PtSnBi (space group #10) | r²SCAN | modulus of rigidity: 26 GPa | modulus of elasticity: 70 GPa
Ca5Co3Si4O16 (space group P-1) | r²SCAN | incompressibility: 112 GPa
Sr3Sn5 (space group #63) | r²SCAN | mean atomic volume: 31.8 Å³ per atom [experimental value: volume = 30.90 Å³/atom (diffraction)]
NdGa3 (space group #194), (0001) facet | r²SCAN | surface energy: 1.15 J m⁻²
ditin trioxide (space group #148) | r²SCAN | electronic part of the relative permittivity at the r²SCAN level: 4.44
Ti2TaC3 (space group #71) | r2SCAN, quasi-harmonic to first order | mean linear thermal expansion coefficient at room temperature from r2SCAN: 5.8 ppm/°C | mean αL (r²SCAN, 300–1000 K): 7.1 ppm/°C | thermodynamic Gruneisen parameter γth at room temperature from the r2SCAN meta-GGA: 1.74 | thermal pressure coefficient αK_T at room temperature calculated with r²SCAN: 4.87 MPa/K
BiInTeO6 (space group #150) | r²SCAN | ΔHf: -1.43 eV/atom
orthorhombic ZnGeN2 (space group Pna21) | r2SCAN+rVV10 | ΔHf: -0.38 eV/atom
Ca2ZnN2 (space group I4/mmm) | the study of doping limits (r2SCAN, against HSE06's band edges) | depth of the n-type pinning level below the bottom of the conduction band: -0.94 eV | p-type Fermi level limit above Ev: 0.42 eV | larger of the n-type and p-type doping limits: 0.42 eV
chalcopyrite ZnSiP2 (space group I-42d) | r2SCAN+rVV10 | mean atomic volume: 18.8 Å³ per atom
SrGaGeH (space group #156) | r²SCAN | mean atomic volume: 19.2 Å³ per atom
BaIn2P2 (space group P21/m) | r²SCAN | mean atomic volume: 27.8 Å³ per atom [experimental value: volume = 26.92 Å³/atom (90 K, diffraction)]
Cu2MgSiTe4 (space group #82) | r2SCAN+rVV10 | net magnetic moment μ: 0.00 μB per atom
TaGa (space group #63), (0 1 0) facet | r²SCAN (remark: on (010), C next to Ga, O to Ga and Ta) | adsorption energy ΔE_ads of CO2 dissociated into neighboring fragments, calculated with r2SCAN: -0.57 eV
K2Pd3S4 (space group #70) | HSE | computed band gap: 2.18 eV
Nb14Al28C35N (space group #146), spin polarization neglected | r²SCAN | mass density: 4.77 g/cm3 | cohesive energy: 6.25 eV/atom | density of states at the Fermi energy: 0.12 per eV per atom
CuGa5S8 (space group #216) | DD-r2SCANH with spin-orbit coupling | computed band gap: 1.39 eV [experimental value: CuGa5S8 (amorphous): band gap = 2.0 eV (film, spray pyrolysis)]
Ca2SnO4 (space group Pbam) | HSE | computed lowest direct bandgap: 4.56 eV | computed band gap including spin-orbit coupling: 4.49 eV [experimental value: band gap = 5.05 eV]
B2 NiGa (space group Pm-3m), (110) surface, no spin | LDA | surface energy: 1.39 J m⁻²
PdInSb (space group F-43m) | r2SCAN+rVV10 | weighted surface energy of the Wulff shape: 0.82 J m⁻² | Wulff area fraction of the main facet family: 37 % | flatness of the Wulff construction: 1 | elongation of the equilibrium crystal habit: 1 | sphericity of the equilibrium crystal shape: 0.97 | nanoparticle formation energy (size 5 nm): -0.257 eV/atom
ZrSn2 (space group #180), (21-31) facet | r²SCAN | surface energy: 1.21 J m⁻²
Sn5Te7 (space group C2/m), interstitial S | r2SCAN+rVV10 | binding energy of a single interstitial S atom: -0.57 eV | excess volume of the cell with one added S atom over the pristine cell: 32.6 Å^3 | change in total magnetic moment of the cell on adding one S atom: 0.00 μ_B
K4ThO4 (space group #12) | G0W0@r2SCAN | computed QP gap at the G0W0 level: 3.31 eV
MgPd5Se (space group #123) | r²SCAN | ΔHf: -0.44 eV/atom
Ti5Nb3 (space group #25) | r²SCAN | ΔHf: 0.05 eV/atom
NiB4 (space group #166), (11-23) facet, spin polarization neglected | r2SCAN+rVV10 | work function Φ: 5.26 eV
Cs2PbBi2 (space group C2/m) | r2SCAN+rVV10 | ΔHf: -0.44 eV/atom
Sc3ZrN4 (space group #65) | GGA-PBEsol | net magnetic moment μ: 0.00 μB per atom
ThAl3 (space group P63/mmc) | r²SCAN | modulus of rigidity: 46 GPa | modulus of elasticity: 118 GPa
Tm2GeTe (space group R-3m) | r²SCAN | modulus of rigidity: 46 GPa | modulus of elasticity: 113 GPa
ilmenite-type ZnMnO3 | HSE | computed band gap: 3.38 eV
ZrAsTe (space group Immm), (010) surface | r2SCAN+rVV10 | work function Φ: 5.06 eV